We ran PET-MAD-S 1.6 (machine-learned potential) on CaAu2Te2 in P-3m1, #164 (remark: doubtful: it includes the strain energy of another functional's geometry) and found that its enthalpy of formation is -0.70 eV/atom. We ran HSE on Na2GaAlO4 in I-4, #82 and found that its enthalpy of formation is -2.29 eV/atom. When ScSnO2 in R-3m is calculated with SevenNet-0 (machine-learned potential), the arithmetic mean of the Voigt and Reuss shear moduli is 33.41 GPa, the isotropic Young's modulus in the Voigt–Reuss–Hill (VRH) scheme is 87.78 GPa, the C11 is 150.3 GPa, the C12 is 48.98 GPa, the C13 is 29.11 GPa and the C33 is 193.2 GPa. When BaAg2SiS2Te2 in C2 (+0.8% biaxial strain in the (001) plane) is calculated with HSE, the a-axis lattice constant is 9.976 angstrom, the b is 8.461 angstrom, the unit-cell parameter c is 7.135 angstrom, the volumetric mass density is 5.120 g/cm3, the average nearest-neighbour interatomic distance is 2.499 angstrom and the shortest Si–neighbor distance in the first coordination shell is 2.115 angstrom. When titanium trisulfide (TiS3) in P2_1/m, #11 is calculated with r2SCAN+SOC (remark: doubtful: it includes the strain energy of another functional's geometry), the enthalpy of formation is -1.16 eV/atom. When BaSrWAlO6 in F-43m, #216 is calculated with PET-MAD-S 1.6 (machine-learned potential), the arithmetic mean of the Voigt and Reuss shear moduli is 104.4 GPa, the isotropic Young's modulus in the Voigt–Reuss–Hill (VRH) scheme is 262.4 GPa, the largest normal-mode wavenumber at the simulation cell's Brillouin-zone center is 811.5 cm^-1, the ΔH_mix relative to Ba2WAlO6 (Fm-3m) and Sr2WAlO6 (Fm-3m) is 8.760 meV/atom, the Poisson's ratio (Voigt–Reuss–Hill average) is 0.257 and the speed of sound (longitudinal, polycrystalline) is 6.587 km/s. When GeSn2C3 in P3m1 is calculated with GGA-PBEsol, the electron band mass is 0.13 m_e. When RuSeF in P3m1, #156 is calculated with rVV10, the net magnetic moment μ is 0.33 μB/atom. We ran GGA-PBEsol on B1 aluminum nitride ((110)-plane biaxial strain: -3%) and found that its E_strained − E_unstrained is 34.16 meV/atom and its average of the two in-plane principal stresses (tension taken as positive) is -23.00 GPa. When InGa4P5 in R3m, #160 is calculated with r2SCAN+SOC, the average volume per atom is 21.3 Å^3/atom. We ran GGA-PBEsol on CaPb2SnTe4 in P4/mmm (+2.4% biaxial strain in the (001) plane) and found that its average volume per atom is 34.0 Å^3/atom. When β-Ge3N4 in P63/m (+3.6% shear strain between [1-100] and [11-20]) is calculated with EV93, the average high-frequency dielectric constant is 4.802 and the isotropically averaged refractive index n(λ → ∞) is 2.191. As measured, unstrained Ge3N4 (Fd-3m) has a refractive index of 2.4 (Brillouin scattering combined with laser ultrasonics). We ran r2SCAN+D3(BJ) on AuInTe2 in I-42d (remark: doubtful: it includes the strain energy of another functional's geometry) and found that its enthalpy of formation is -0.27 eV/atom. When Be5Hf in P6/mmm, #191 is calculated with PBEsol+SOC, the average volume per atom is 10.0 Å^3/atom. When GaAl5As5Sb in P3m1, #156 is calculated with mBEEF, the average volume per atom is 23.8 Å^3/atom. When Ru5Ni in P-6m2, #187 is calculated with PET-OMat-S (machine-learned potential) (remark: without LO-TO splitting), the highest Γ-point phonon frequency is 262 cm^-1.